SevenNet-0 (machine-learned potential) gives orthorhombic CaTiO<sub>2</sub>Se (Pmm2) (remark: doubtful: it relaxed to a cell whose proportions differ from the given one's by over 8%) an atomic volume of 17.0 Å^3/atom.
PBE+D3(BJ) gives monoclinic SbNbCl<sub>8</sub> (C2/m) a mean first-shell distance at the Cl site of 2.443 angstrom.
DFT-r2SCAN gives a two-dimensional crystal of gallium telluride (+1% biaxial strain in its plane) an ionization energy of 5.47 eV.
DFT-PBE gives IrNiGe4 (I4/mcm) a maximum local spin moment of 0.000 Bohr magnetons.
AM05 gives tetragonal Al<sub>4</sub>P<sub>3</sub>As (P-4m2) (+0.75% biaxial strain in the (001) plane) a calculated bandgap energy of 1.40 eV.
DFT-PBEsol gives monoclinic Lu<sub>2</sub>Pb<sub>2</sub>O<sub>7</sub> (C2/m) (remark: without LO-TO splitting) a maximum zone-center phonon frequency (no LO-TO splitting) of 779 cm⁻¹.
PET-OMat-S (machine-learned potential) gives rhombohedral HgZn<sub>4</sub>S<sub>5</sub> (R3m) an atomic volume of 21.4 Å^3/atom.
DFT (LDA) predicts that rhombohedral Zn<sub>2</sub>SnGeO<sub>6</sub> (R3) (+1% uniaxial strain along [0001]) has a mean transverse strain ε<sub>trans</sub> of -0.222 %.
In the lab, InTe (tetragonal TlSe-type, I4/mcm) shows a band gap of 0.4 eV (77 K, scanning tunnelling spectroscopy). DFT-r2SCAN predicts that rhombohedral indium monotelluride (R3m) has a calculated direct gap E<sub>g</sub>,dir of 0.595 eV.
rev-vdW-DF2 predicts that monoclinic Pb<sub>8</sub>S<sub>3</sub>Se<sub>5</sub> (Pm) (-1.6% biaxial strain in the (001) plane) has an E<sub>strained</sub> − E<sub>unstrained</sub> of 6.952 meV/atom and a mean biaxial stress (tension positive) of -2.501 GPa.
In experiments on ZrGeTe4 (Cmc21), a = 3.986, b = 15.95, c = 11.021 Å (orthorhombic layered, single crystal XRD, on the paper's own axes). PBE+D3(BJ) gives orthorhombic ZrGeTe<sub>4</sub> (Cmc2<sub>1</sub>) a unit-cell edge length a of 3.957 angstrom, a b-axis length of 15.63 angstrom, a c lattice constant of 10.90 angstrom, a crystal density of 6.639 g cm⁻³ and a mean distance to the closest neighbouring atom of 2.739 angstrom.
PET-OMAD-S (machine-learned potential) gives Zr3Mo2AlN6 (P3m1) (+1.5% uniaxial strain along [0001]) an atomic volume of 10.7 Å^3/atom.